{"compound": "orthorhombic YbBr2", "space_group": "Pnnm, #58", "method": "HSE06", "unit-cell parameter a [Å]": 6.605, "cell length b [Å]": 6.863, "unit-cell parameter c [Å]": 4.318, "theoretical density [g/cm3]": 5.648, "mean nearest-neighbour distance [Å]": 2.875, "shortest nearest-neighbor distance [Å]": 2.875, "lab value": "a = 6.63, b = 6.93, c = 4.37 Å (diffraction, on the paper's own axes)"}
{"compound": "orthorhombic Pt2Co4TaTi", "space_group": "Pmm2, #25", "method": "r²SCAN", "remark": "doubtful", "unit-cell parameter a [Å]": 3.742, "cell length b [Å]": 3.817, "unit-cell parameter c [Å]": 7.296}
{"compound": "antifluorite Mg2C", "system": "Rh_{Mg} center, 3.85% Rh doping", "method": "r²SCAN", "remark": "doubtful: the cell's symmetry or starting geometry may have kept it from a lower structure", "unit-cell parameter a [Å]": 5.417, "mean distance between the dopant and its 4 nearest neighbours [Å]": 2.395, "relative variation of the volume per atom [%]": -0.320}
{"compound": "CaMgSb2", "system": "(100) film, about 9 Å thick ({100} on the underlying tetragonal axes)", "method": "PBEsol", "unit-cell parameter a [Å]": 4.371, "cell length b [Å]": 11.15, "mean nearest-neighbour distance [Å]": 2.904, "vertical height h between the lowest and highest atoms [Å]": 6.685}
{"compound": "monoclinic MnScO3", "space_group": "P21/c, #14", "system": "N_{O} center (site 1 of 3), substitution level 1/24", "method": "HSE06", "remark": "not the ground state", "unit-cell parameter a [Å]": 5.034, "cell length b [Å]": 5.318, "unit-cell parameter c [Å]": 8.989, "mean distance between the dopant and its 3 nearest neighbours [Å]": 1.990, "relative variation of the volume per atom [%]": -1.750}
{"compound": "trigonal Nb2Ta3C2N3", "space_group": "P3m1, #156", "system": "Hf_{Ta} center (site 1 of 3), substitution level 1/12", "method": "r²SCAN", "unit-cell parameter a [Å]": 2.993, "unit-cell parameter c [Å]": 14.34, "mean distance between the dopant and its 6 nearest neighbours [Å]": 2.284, "relative variation of the volume per atom [%]": 0.562}
{"compound": "MgFe2O4", "space_group": "P2/m", "system": "Ti substituting for Fe, 1 in 8", "method": "PBEsol", "unit-cell parameter a [Å]": 5.177, "cell length b [Å]": 3.093, "unit-cell parameter c [Å]": 5.198, "mean distance between the dopant and its 4 nearest neighbours [Å]": 1.833, "relative variation of the volume per atom [%]": 0.938}
{"compound": "rhombohedral Cd8LuS9", "space_group": "R3m, #160", "system": "far configuration", "method": "r²SCAN", "unit-cell parameter a [Å]": 12.63, "unit-cell parameter c [Å]": 20.50, "shortest Lu–Lu distance [Å]": 6.797}